* ordered AlP0.5Sb0.5 (space group P4/mmm): WC mean atomic volume 19.8 Å³/atom
* Pt3S2Se4 (space group C2/m): PBE+D3(BJ) mean atomic volume 19.1 Å³/atom
* PbSiGe2 (space group R3m): DFT (PBE) mean atomic volume 27.3 Å³/atom
* CdNiCl4 (space group C2/m), -1.2% uniaxial strain along [010]: DFT-LDA mean atomic volume 20.0 Å³/atom
* CrTiCN (space group Pmmm), (001)-plane biaxial strain: +2.4%: PET-OMat-S (machine-learned potential) mean atomic volume 9.9 Å³/atom
* CoPtSi2 (space group Pm), at 3 GPa: PET-OMat-S (machine-learned potential) mean atomic volume 13.3 Å³/atom
* WSSe (space group P-3m1): rev-vdW-DF2 mean atomic volume 19.5 Å³/atom
* wurtzite AlSb, (11-20)-plane biaxial strain: -0.5%: DFT (PBE) mean atomic volume 30.0 Å³/atom; vs experiment: unstrained AlSb (F-43m): volume 28.86 Å³/atom (diffraction)